DFT results

When TaInO₄ (space group #30) is calculated with r2SCAN, the one-dimensional rms displacement of In atoms at 0 K is 0.032 Å, the one-dimensional rms displacement of Ta atoms at 0 K is 0.027 Å and the one-dimensional rms displacement of O atoms at 0 K is 0.054 Å.
We ran r2SCAN on BaAlBO₃F₂ (space group #190) and found that its Δa/a (%) per 1% ΔV/V is 0.20 and its Δc/c (%) per 1% ΔV/V is 0.59.
When Cu2ZnSiSeS3 (space group Cm) is calculated with r2SCAN, the Fröhlich coupling constant α for electrons is 0.326, the electron polaron binding energy E_p is 12 meV, the effective mass of the electron polaron is 0.23 m_e, the hole Fröhlich coupling constant is 0.658, the h⁺ polaron binding energy is 24 meV and the polaron effective mass m_p* (holes) is 0.89 m_e.
When C15 TaV2 (space group Fd-3m) is calculated with r2SCAN, the phonon cutoff frequency is 361 cm⁻¹, the DOS-weighted average phonon frequency ω_av is 187 cm⁻¹, the Debye temperature from the mean lattice vibrational frequency is 359 K, the maximum phonon gap width Δω_max is 8 cm⁻¹, the vibrational energy at 0 K is 34.8 meV atom⁻¹ and the specific heat capacity at constant volume c_V (T = 298 K) is 0.246 J g⁻¹ K⁻¹. As measured, it has a Debye temperature of 295 K (polycrystal, from elastic constants, resonant ultrasound spectroscopy).
When negative charge carriers (e⁻) in SnAgTm (space group #186) is calculated with r2SCAN with spin–orbit coupling (remark: The undoped crystal's own electrons and holes change the coefficient by 10 μV/K or more up to 10²¹ per cm³ at 300 K, up to 10²¹ at 600 K and up to 10²¹ at 900 K, and the second set's often at heavier doping and lower temperature too. Those values hang on the overlap, and on giving electrons and holes the same relaxation time. r2SCAN can close a real gap. In the DFT code and without spin-orbit coupling, HSE06 gives these bands no gap), the largest ratio of power factor to scattering time at 300 K is 1.7 ×10¹⁰ W/(m K² s), the largest ratio of power factor to scattering time at 600 K is 6.8 ×10¹⁰ W/(m K² s) and the largest ratio of power factor to scattering time at 900 K is 14 ×10¹⁰ W/(m K² s).
When ZrS₂O₈ (space group #62) is calculated with r2SCAN, the Fröhlich coupling constant α for electrons is 4.60, the electron polaron binding energy E_p is 364 meV and the effective LO phonon energy ħω_LO is 74 meV.
We ran r2SCAN on pucherite (VBiO₄) (absolute temperature 300 K) and found that its median group velocity of heat-carrying phonons along the direction of lowest thermal conductivity is 1.1 km/s and its median relaxation time τ of the heat carriers in the most thermally resistive direction is 0.81 ps.
We ran r2SCAN on Li₇SbO₆ (space group #146) (remark: signs depend on the cell's orientation) and found that its piezoelectric matrix element d11 (strain-charge form) is 3.8 pC/N, its piezoelectric matrix element d14 (strain-charge form) is -1.3 pC/N, its piezoelectric matrix element d15 (strain-charge form) is -4.6 pC/N, its piezoelectric matrix element d22 (strain-charge form) is -2.5 pC/N, its piezoelectric matrix element d31 (strain-charge form) is -1.0 pC/N and its piezoelectric matrix element d33 (strain-charge form) is -0.4 pC/N.